Computed values

Measurements on ClNa3O4W (P4/nmm) find a = 7.518, c = 5.36 Å (293 K, diffraction). When tetragonal ClNa<sub>3</sub>O<sub>4</sub>W in P4/nmm, no. 129 is calculated with RPBE, the lattice parameter a is 7.771 Å and the lattice parameter c is 5.535 Å.
In the lab, Ga2O3 (C2/m) shows a = 4.982, c = 13.433 Å (298 K, on the paper's own axes). When beta-Ga2O3 in C2/m is calculated with HSE06, the lattice parameter a is 12.294 Å, the lattice constant b is 3.047 Å, the lattice parameter c is 5.814 Å and the lattice parameter β is 103.78 degrees.
Experimentally, OsTe2 (Pa-3) has a = 6.398 Å (pyrite type (C2)). We ran revPBE+D3 on pyrite-type osmium ditelluride and found that its lattice parameter a is 6.376 Å.
Experimentally, ThS (Fm-3m) has a = 5.69 Å (B1). We ran HSEsol on rocksalt thorium monosulphide and found that its lattice parameter a is 5.651 Å.
Experiment gives Ta4AlC3 (P63/mmc) a = 3.11, c = 24.1 Å (α, 413 MAX phase). When Ta4AlC3 in P63/mmc is calculated with rVV10, the lattice parameter a is 3.118 Å and the lattice parameter c is 24.842 Å.
As measured, K2Mg(CO3)2 (R-3m) has a = 5.154, c = 17.288 Å (single crystal, synchrotron single-crystal XRD). We ran r2SCAN on rhombohedral K<sub>2</sub>Mg(CO<sub>3</sub>)<sub>2</sub> (dipotassium magnesium dicarbonate) in R-3m, no. 166 and found that its lattice parameter a is 5.154 Å and its lattice parameter c is 17.184 Å.
In the lab, Rb2CuCl4 (Cmce) shows a = 15.534, b = 7.197, c = 7.187 Å (diffraction, on the paper's own axes). We ran r2SCAN+U+rVV10 on Rb2CuCl4 in Cmce and found that its lattice parameter a is 15.555 Å, its lattice constant b is 7.063 Å and its lattice parameter c is 7.063 Å.
In the lab, Ga3Ge2Nd3O10S3 (P-62c) shows a = 10.016, c = 7.337 Å (hexagonal, single crystal). We ran optB86b-vdW on hexagonal Ga<sub>3</sub>Ge<sub>2</sub>Nd<sub>3</sub>O<sub>10</sub>S<sub>3</sub> in P-62c, no. 190 and found that its lattice parameter a is 10.069 Å and its lattice parameter c is 7.354 Å.
In experiments on BAs (F-43m), a = 4.78 Å (powder X-ray diffraction). We ran HSE06 on c-boron monoarsenide and found that its lattice parameter a is 4.771 Å.
When monoclinic AsCu<sub>4</sub>KS<sub>4</sub> in P2<sub>1</sub>, no. 4 is calculated with B3LYP (remark: it relaxed far from the starting structure), the lattice parameter a is 6.753 Å, the lattice constant b is 6.690 Å, the lattice parameter c is 10.296 Å and the lattice parameter β is 106.16 degrees.
Experiment gives AlNi2Zr (Fm-3m) a = 6.12 Å. We ran HSEsol on Heusler AlNi<sub>2</sub>Zr and found that its lattice parameter a is 6.035 Å.
When CaTaO2N in Pmc21 is calculated with r2SCAN+D3, the lattice parameter a is 7.767 Å, the lattice constant b is 5.539 Å and the lattice parameter c is 5.646 Å.
Experimentally, LiN3 (C2/m) has a = 5.627, b = 3.319, c = 4.979 Å (on the paper's own axes). We ran optB86b-vdW on monoclinic LiN<sub>3</sub> (lithium azide) in C2/m, no. 12 and found that its lattice parameter a is 5.538 Å, its lattice constant b is 3.282 Å, its lattice parameter c is 4.870 Å and its lattice parameter β is 104.86 degrees.
We ran MS2 on β-tripotassium hexafluoroaluminate in I4/m, no. 87 and found that its lattice parameter a is 13.307 Å and its lattice parameter c is 8.591 Å.
In experiments on SiB6 (Pm-3m), a = 4.13 Å (diffraction). When SiB6 in Pm-3m is calculated with r2SCAN+D3 (remark: D3 may have made this false), the lattice parameter a is 4.115 Å.
Measurements on Cs2CrO4 (Pnma) find a = 8.363, b = 6.226, c = 11.135 Å (diffraction, on the paper's own axes). We ran revTPSS on Cs2CrO4 in Pnma and found that its lattice parameter a is 8.526 Å, its lattice constant b is 6.328 Å and its lattice parameter c is 11.312 Å.
Experiment gives Ca3Fe2O12Si3 (Ia-3d) a = 12.03 Å (andradite (garnet, S1_4)). When Ca<sub>3</sub>Fe<sub>2</sub>O<sub>12</sub>Si<sub>3</sub> garnet is calculated with vdW-DF2, the lattice parameter a is 12.321 Å.
In experiments on K2Hg(CN)4 (Fd-3m), a = 12.79 Å (H1_1 (spinel type), diffraction). When cubic K<sub>2</sub>Hg(CN)<sub>4</sub> (mercuric potassium cyanide) in Fd-3m, no. 227 is calculated with BLYP, the lattice parameter a is 13.191 Å.
Experiment gives PbF2 (Fm-3m) a = 5.93 Å (β, fluorite, 298 K). When fluorite-type lead difluoride is calculated with rev-vdW-DF2, the lattice parameter a is 5.951 Å.
Experiment gives LaOs2 (P63/mmc) a = 5.419, c = 9.083 Å (MgZn2 type (C14)). When hexagonal Laves phase LaOs<sub>2</sub> is calculated with B3LYP, the lattice parameter a is 5.364 Å and the lattice parameter c is 9.576 Å.
As measured, Ta (Im-3m) has a = 3.303 Å (body-centered cubic, 293 K). When Ta in Im-3m is calculated with AM05, the lattice parameter a is 3.277 Å.
Experimentally, CsPbI3 (Pnma) has a = 8.864, b = 12.484, c = 8.578 Å (295 K, diffraction, on the paper's own axes). We ran HSE06 on delta-caesium lead iodide and found that its lattice parameter a is 10.790 Å, its lattice constant b is 4.856 Å and its lattice parameter c is 18.111 Å.
Experimentally, Mn7O12Si (I41/acd) has a = 9.371, c = 18.847 Å (braunite, X-ray diffraction). We ran r2SCAN+rVV10 on braunite Mn<sub>7</sub>O<sub>12</sub>Si and found that its lattice parameter a is 9.420 Å and its lattice parameter c is 18.643 Å.
Measurements on CuI (F-43m) find a = 6.05 Å (zincblende, 298 K). We ran OFR2 on γ-cuprous iodide in F-43m, no. 216 and found that its lattice parameter a is 5.947 Å.